Calculated properties

r2SCAN+rVV10 gives KMnScSe3 (Cmcm) a ΔEf of -1.6 eV per atom.
HSE06 predicts that Na2SrTiO4 (I-42m) has a calculated direct gap Eg^dir of 6.05 eV.
r2SCAN+rVV10 gives K2CrP2 (Ibam) a largest local moment of 1.80 Bohr magnetons, a saturation magnetisation μ_0M_s of 0.00 T and an energy of the lowest non-ferromagnetic order relative to the ferromagnetic state of -40 meV per magnetic atom.
PBE predicts that TlSmSe2 (R-3m) has a ΔEf of -1.4 eV per atom.
r²SCAN gives Ba3Tb2O5Cl2 (I4/mmm) (remark: 4f moments left out) a total magnetic moment per atom of 0.0 μB/atom.
r²SCAN predicts that Na2CoVO4 (Pc) has a calculated band gap of 0.3 eV.
r²SCAN predicts that Li2SiO3 (C2221) has a total magnetic moment per atom of 0.0 μB/atom.
r2SCAN+rVV10 gives PaO2Cl (P63/mmc) a ΔEf of -3.4 eV per atom.
r²SCAN gives RhSi (Pnma) (no spin) a compression modulus of 212 GPa.
r2SCAN+rVV10 gives NaYCu2O4 (P21/m) a modulus of rigidity of 48 GPa and an E of 124 GPa.
Measurements on Mn2V2O7 (C2/m) find a density of 3.79 g/cm³ (thortveitite type, pycnometry). Measurements on Mn2V2O7 (phase not stated) find a smallest direct gap of 1.75 eV (film, optical direct transition). HSE06 gives β-Mn2V2O7 (C2/m) a calculated direct gap Eg^dir of 2.93 eV and a theoretical density of 3.80 g/cm^3.
Measurements on WO3 (P21/c) find a volume of 13.22 Å³/atom (diffraction). r2SCAN+rVV10 gives WO3 (P-62m) an average volume per atom of 15 A^3/atom.
r²SCAN gives the (331) surface plane of ScNbOs2 (Fm-3m) a γ_surf of 3.0 J m⁻².
As measured, CsLuO2 (phase not stated) has a density of 7.8 g/cm³. r²SCAN gives CsLuO2 (P63/mmc) a theoretical density of 7.99 g/cm^3, an energy relative to the most stable decomposition products of 5 meV atom⁻¹ and an atomisation energy per atom of 5.54 eV per atom.
r²SCAN gives Tl2HgSnTe4 (I-42m) a theoretical density of 7.58 g/cm^3, an energy relative to the most stable decomposition products of -6 meV atom⁻¹ and an atomisation energy per atom of 2.42 eV per atom.
r2SCAN+rVV10 predicts that NaLiBe2N2 (P2/c) has a modulus of rigidity of 25 GPa and an E of 62 GPa.
r2SCAN+U+rVV10 predicts that CsVBr4 (P4/mbm) has a theoretical density of 4.17 g/cm^3.
r²SCAN predicts that HfSnO3 (Pnma) has an average volume per atom of 14 A^3/atom.
r²SCAN gives RbCu3PdO6 (P-3m1) (remark: the magnetic order is undecided) a largest local moment of 0.43 Bohr magnetons, a saturation magnetisation μ_0M_s of 0.12 T, a spin polarization ratio at the Fermi energy (absolute value) of 100 % and an energy of the lowest non-ferromagnetic order relative to the ferromagnetic state of 0.0 meV per magnetic atom.
In the lab, K2LiAlF6 (Fm-3m) shows a volume of 12.06 Å³/atom (diffraction). r2SCAN, at 300 K with vibrations predicts that cubic K2LiAlF6 (Fm-3m) has a phonon-corrected volume V at 300 K from the r2SCAN meta-GGA of 12.36 A^3/atom.
PBEsol predicts that CoVO(PO4) (C2/c) has a ΔEf of -1.9 eV per atom.
r²SCAN gives UGeTe (I4/mmm) a ΔEf of -0.8 eV per atom.
r²SCAN gives NaLiY2O4 (Pmma) a theoretical density of 4.30 g/cm^3 and an atomisation energy per atom of 5.87 eV per atom.
HSE06 gives CsCuHg2Se3 (P42/mmc) a theoretical density of 6.75 g/cm^3 and an energy relative to the most stable decomposition products of 36 meV atom⁻¹.